First-principles data

## ScB3As4 (#115)
DFT-LDA results
volume: 16 Å³/atom

## ordered Sn0.5Si0.5O2 (#88)
DFT (PBEsol) results
volume: 10 Å³/atom

## YScV2O8 (#82)
r2SCAN+D3(BJ)-ATM results
volume: 11 Å³/atom

## HgGaAlTeS2Se (#1)
PBEsol+D3(BJ) results
volume: 24 Å³/atom

## ordered In0.5Al0.5P0.5Sb0.5 (#25), pressurized to 6 GPa
PBEsol+D3 results
volume: 24 Å³/atom

## D022 VNi3, +1.6% [001] uniaxial strain
BLYP results
volume: 12 Å³/atom
lab value: unstrained VNi3 (I4/mmm): volume 11.14 Å³/atom (diffraction)

## Al2Ni3In (#166)
r2SCAN meta-GGA results
volume: 14 Å³/atom

## CuRh2Al (#225)
PET-OMat-S (machine-learned potential) results
volume: 13 Å³/atom

## NbNi6Ga (#123)
r2SCAN meta-GGA results
volume: 12 Å³/atom

## PdAuZn (#107), (001) biaxial strain, ε = +1.5%
HSE06 hybrid DFT results
volume: 16 Å³/atom

## AgAlSiS4 (#82)
MACE-MPA-0 (machine-learned potential) results
volume: 22 Å³/atom

## CdCN2 (cadmium cyanamide) (#166), +0.75% [11-20] uniaxial strain
r2SCAN+rVV10 results
volume: 13 Å³/atom
lab value: unstrained CdCN2 (R-3m): volume 13.10 Å³/atom (diffraction)